DFT results

PBEsol gives monoclinic AgB2KO4 (space group Cm) an average bond length from Ag to its 2 closest atoms of 2.053 angstrom and an average bond length from K to its 2 closest atoms of 2.598 angstrom.
r²SCAN gives trigonal O6SbTeTl (space group P312) (-2% biaxial strain in the (0001) plane) an E_strain of 10.46 meV atom⁻¹ and a direction-averaged in-plane stress σ_ip (positive for tension) of -5.087 GPa.
PBEsol+D3 gives orthorhombic HgMg3O4 (space group Cmmm) an average electron effective mass of 0.21 m_e.
r2SCAN+D3(BJ) predicts that monoclinic GaIn3S2SeTe (space group Cm) has an average bond length from Ga to its 4 closest atoms of 2.565 angstrom and an average bond length from In to its 4 closest atoms of 2.634 angstrom.
LDA gives tetragonal Al3Co4Si (space group P4/mmm) a net magnetization of 0.04 μ_B/atom.
HSE06 gives hexagonal CsO4RbSc2 (space group P-6m2) a calculated minimum direct band gap of 4.602 eV.
r²SCAN predicts that hexagonal KLaPo2 (space group P6_3/mmc) has a Debye temperature from elastic wave velocities of 144.5 K.
HSE06 gives monoclinic C4Cs2KPt2Rb (space group Cm) a mixing energy relative to CsRbPtC2 and CsKPtC2 in the P3m1 structure of -0.018 meV atom⁻¹.
SevenNet-l3i5 (machine-learned potential) gives hexagonal Au2Cu3In (space group P-6m2) an elastic stiffness coefficient c44 of 14.99 GPa, a VRH Poisson's ratio of 0.449, a polycrystalline P-wave velocity of 3.275 km/s, a transverse sound velocity v_t of the polycrystalline aggregate of 0.993 km/s and a Debye temperature from elastic wave velocities of 133.0 K.
PBEsol predicts that rhombohedral InN2Sc (space group R-3m) (at 10 GPa) (remark: without LO-TO splitting) has a highest Γ-point phonon frequency of 617 cm^-1.
PET-OMAD-S (machine-learned potential) gives tetragonal GeLi2MoN4 (space group I-4) (-1% biaxial strain in the (001) plane) an E_strain of 0.814 meV atom⁻¹ and a direction-averaged in-plane stress σ_ip (positive for tension) of -1.096 GPa.
PET-OMAD-S (machine-learned potential) predicts that tetragonal GaIr2Mg (space group P4/mmm) (-1.5% biaxial strain in the (100) plane) (remark: without LO-TO splitting) has a highest Γ-point phonon frequency of 381 cm^-1.
r2SCAN+SOC predicts that KNaS (space group Pnma) (on the lattice of KCuS) has a calculated bandgap of 2.22 eV.
PBEsol predicts that Na2In2Se3Te (space group C2) has a bulk elastic modulus of 22 GPa.
r²SCAN predicts that monoclinic FO3SSb (space group P2_1/m) has an average volume per atom of 16.7 Å3/atom.
LAK gives cubic Hf3P4 (space group I-43d) an electronic density of states near the Fermi level (within about 0.4 eV) of 0.132 states/eV per atom.
PBEsol gives tetragonal Au2BeSiTe4 (space group I-4) a shear modulus (VRH average) of 24.47 GPa, an aggregate Young's modulus Y (VRH) of 64.70 GPa, an elastic stiffness coefficient c11 of 84.00 GPa, an elastic stiffness coefficient c12 of 51.25 GPa and an elastic stiffness coefficient c13 of 49.95 GPa.
In experiments on AuCu3 (Pm-3m), the volume is 13.08 Å³/atom (diffraction). r2SCAN+D3(BJ) predicts that AuCu3 (space group I4/mmm) has an average volume per atom of 12.8 Å3/atom.
Experiment gives WS2 (R3m) a smallest direct gap of 2.06 eV (3R, 77 K, A exciton transition energy, exciton binding not added). DD-PBE0 predicts that 3R-WS2 (space group R3m) has a calculated minimum direct band gap of 2.287 eV.
TPSS gives tetragonal Ge2MoNi2Pd (space group P4mm) (-1.5% uniaxial strain along [001], other dimensions held) an electronic density of states near the Fermi level (within about 0.2 eV) of 0.814 states/eV per atom.
HSE06 predicts that cubic Hg3S4Sn (space group P-43m) has a calculated minimum direct band gap of 1.633 eV.
PET-OMat-S (machine-learned potential) gives tetragonal Al2RhRu2Ti (space group P4mm) a lowest zone-center optical phonon frequency (negative if imaginary) of 113.3 cm^-1.
LDA predicts that rhombohedral BaO6SSe (space group R3) has a calculated bandgap of 3.11 eV.
PBEsol gives tetragonal Mg4O5Zn (space group I4/m) (+1.5% biaxial strain in the (100) plane) an E_strain of 3.860 meV atom⁻¹ and a direction-averaged in-plane stress σ_ip (positive for tension) of 4.502 GPa.
In experiments on Pd (fcc, Fm-3m), the bulk modulus is 193.1 GPa (298 K, derived from single-crystal elastic constants). PBEsol predicts that hcp Pd has a bulk elastic modulus of 202 GPa.
r²SCAN gives LaBr2I (space group Cmcm) a harmonic mean of the directional hole effective masses of 0.899 m_e, a shear modulus (VRH average) of 9.83 GPa, an aggregate Young's modulus Y (VRH) of 24.41 GPa, a VRH Poisson's ratio of 0.242, a polycrystalline P-wave velocity of 2.391 km/s and a transverse sound velocity v_t of the polycrystalline aggregate of 1.395 km/s.
r²SCAN gives cubic GeSr2 (space group Fm-3m) an a-axis length of 7.646 angstrom, a theoretical density of 3.683 g/cm^3 and an avg. NN distance r_NN of 3.311 angstrom.
In experiments on Ni3Pt (Pm-3m), the saturation moment per atom is 0.415 μB (Cu3Au type, 0 K, ordered state). HSEsol predicts that Cu3Au-type Ni3Pt (remark: doubtful: the run may have ended in a false, metastable or unconverged electronic or spin state) has a net magnetization of 0.78 μ_B/atom.
DD-PBE0+SOC predicts that monoclinic B2O4SSc2Se (space group Cm) (on the lattice of Y2B2O4SeS) has a calculated minimum direct band gap of 3.715 eV.
PBEsol gives tetragonal Ba3Hf2O7 (space group I4/mmm) a lowest zone-center optical phonon frequency (negative if imaginary) of 61.45 cm^-1.
r²SCAN gives tetragonal AsGaS4 (space group I-4) (remark: without LO-TO splitting) a highest Γ-point phonon frequency of 411 cm^-1.
r²SCAN predicts that hexagonal HIOSr (space group P6_3mc) (-3% biaxial strain in the (0001) plane, other dimensions held) has a lowest zone-center optical phonon frequency (negative if imaginary) of 33.27 cm^-1, an ε_∞ (isotropic average) of 3.385, a direction-averaged n(0) of 1.840 and a n_e − n_o of -0.012.